Calculated properties

Compound  Space group  System  Functional  Remark  Result  measured
MgCuO2 (100)  Pmn21, orthorhombic  6.6-Å-thick slab  DFT (PBE)  doubtful: it includes the strain energy of another functional's geometry  specific surface energy 1.1 J/m²  -
orthorhombic bismuth selenide  -  freestanding sheet, 1 monolayer  rVV10  -  IP 5.8 eV  -
luzonite-type InGa3P4  -  -  DFT (PBEsol)  -  ΔH_mix relative to InP (F-43m) and GaP (F-43m) 20.48 meV per atom  -
SnBiSbTe4  P21/m  sheet, 2 layers  DFT (PBE)  -  calculated min. direct gap 0.428 eV  -
In2Ga2As3Sb  P1  neutral As vacancy (site 3 of 3), 32-atom cell, from the pure elements  DFT (PBE)  -  formation energy E_f 2.0 eV  -
RuPd2NiGe2  P4/nmm  (100) surface, 5.5 Å film  DFT (PBEsol)  -  average nearest-neighbor distance ⟨dNN⟩ 2.436 Å; slab thickness between the outermost nuclei 3.848 Å; minimum nearest-neighbour distance 2.347 Å  -
ZnO (zinc oxide)  -  (10-10)-oriented surface, 5.6-Å-thick slab  PW91  -  CBM depth below vacuum 4.5 eV  electron affinity 4.6 eV (single crystal, (10-10) face, sputtered and annealed, extrapolated to time zero after annealing, ARUPS)
Cs2PdF6 (110)  Fm-3m, cubic  12.6-Å-thick slab  r2SCAN meta-GGA  -  IP 7.6 eV  -
SrCaSnPbO6  I-4, tetragonal  -  SevenNet-l3i5 (machine-learned potential)  doubtful: the cell and its end members may not have kept one structure  ΔH_mix relative to SrCaSn2O6 (I-42m) and SrCaPb2O6 (I-42m) 10.65 meV per atom  -
Ti2NbAl3  P-3m1, trigonal  -  MACE-MPA-0 (machine-learned potential)  -  E_form -0.3 eV per atom  -
ZrTiSi2O8  Pm, monoclinic  -  DFT (PBEsol)  -  mean nearest-neighbour (NN) distance of titanium for a coordination number of 4 1.809 Å; mean nearest-neighbour (NN) distance of zirconium for a coordination number of 4 1.952 Å  -
Al2GeSiO7  Cm, monoclinic  -  r2SCAN meta-GGA  -  calculated maximum gap around the Fermi energy 4.552 eV; calculated HOMO-LUMO energy gap ΔEHL 4.552 eV  -
alpha-lithium gallate (11-20)  R-3m, rhombohedral  8.7-Å-thick slab  DFT (PBE)  doubtful: it includes the strain energy of another functional's geometry  specific surface energy 1.5 J/m²  -
LiZnPTe3Se  P1, triclinic  -  r2SCAN meta-GGA  doubtful: the cells may differ in a second way, such as a distortion that only some of them made, so their differences needn't come from the stated change  CBM effective mass 0.81 mₑ  -
epsilon-indium monoselenide  -  neutral interstitial H, biaxial ε∥ = -2% on (0001), 32 atoms/cell  PBE+D4  doubtful: the moment doesn't fit the electron count, so bands are partly filled on this k-mesh  net spin magnetization integrated over the cell 0.556 μ_B; maximum atom-resolved spin moment 0.138 μ_B  -
SrCaBr4 (11-20)  R-3m, rhombohedral  5.2-Å-thick slab  RPBE  -  calculated band gap 4.0 eV  -
HPbOBr  Pnma  (100) surface, 7.3 Å film  DFT (PBEsol)  -  specific surface energy 0.3 J/m²  -
Sn3CGe2  P3m1  neutral Ge vacancy (site 2 of 2), 24-atom cell, from the pure elements  vdW-DF-C09  doubtful: it includes the strain energy of another functional's geometry  formation energy E_f 0.3 eV  -
Sn3Ge3N8  Pm, monoclinic  C atom occupying a N lattice site (site 1 of 8), 12.5% C doping  DFT (PBEsol)  -  lattice parameter a 8.423 Å; unit-cell edge length b 3.206 Å; unit cell dimension c 8.598 Å; average bond length at the dopant site (3 nearest neighbors) 2.044 Å; per-atom volume change ΔV/V0 2.534 %  -
Al2AsSb  R3m, rhombohedral  neutral Al-on-Sb antisite defect, 28-atom supercell, referenced to the pure elements  PET-OMat-S (machine-learned potential)  -  formation energy E_f 2.2 eV  -
Ga2AlN3 (010)  Imm2, orthorhombic  14.2-Å-thick slab  DFT (PBE)  -  IP 5.8 eV  -
CrSe  P63/mmc  (11-20) surface, 3.7 Å film  DFT (PBEsol)  not the ground state  magnetic moment 1.4 μ_B/atom  -
YInN2 (100)  P4/nmm, tetragonal  6.9-Å-thick slab  HSE06@PBE  -  calculated min. direct gap 1.109 eV  -
orthorhombic CuS  Cmcm  (001) surface, 5.5 Å film  DFT (PBEsol)  -  workfunction 4.8 eV  -
Hf3Sb2S3  P-62m  (10-10) surface, 6.3 Å film  DFT (PBEsol)  -  specific surface energy 1.5 J/m²  -
WMoS3Se  Cm, monoclinic  freestanding sheet, number of layers: 2  DFT (PBE)  doubtful  IP 5.5 eV  -
AuCrS2  R-3m, rhombohedral  neutral Cr-on-Au antisite defect, 32-atom supercell, referenced to the pure elements  DFT (PBEsol)  -  formation energy E_f 0.8 eV  -
Ge2SSe  Pmc21, orthorhombic  freestanding sheet, 1 monolayer  vdW-DF  -  IP 4.7 eV  Ge2SSe (alloy, Pnma): ionisation energy 5.6 eV (XPS)
GaAlPSb  R3m, rhombohedral  -  PET-OMAD-S (machine-learned potential)  without LO-TO splitting  maximum zone-center phonon frequency (no LO-TO splitting) 379 cm-1  -
zinc-blende SiGe  -  -  PBEsol0  doubtful: the step to a band edge, which was taken from another method's bands, may not hold here  calculated band gap 1.7 eV  Si0.5Ge0.5 (alloy, amorphous): optical gap 1.45 eV (film, hydrogenated a-Si,Ge:H, about 50 at.% Ge, glow discharge, Tauc plot)
Ta2O5 (tantalum pentoxide)  Cmmm, orthorhombic  N atom occupying an O lattice site (site 1 of 3), sublattice concentration 1/20  DFT (PBE)  -  substitution energy 5.3 eV  -
SbVSe4  P-6m2, hexagonal  Sn atom occupying a vanadium lattice site, +2% biaxial strain in the (0001) plane (indexed on the ordered cell), 1 in 4  rev-vdW-DF2  doubtful  net spin magnetization integrated over the cell 3.36 μ_B  -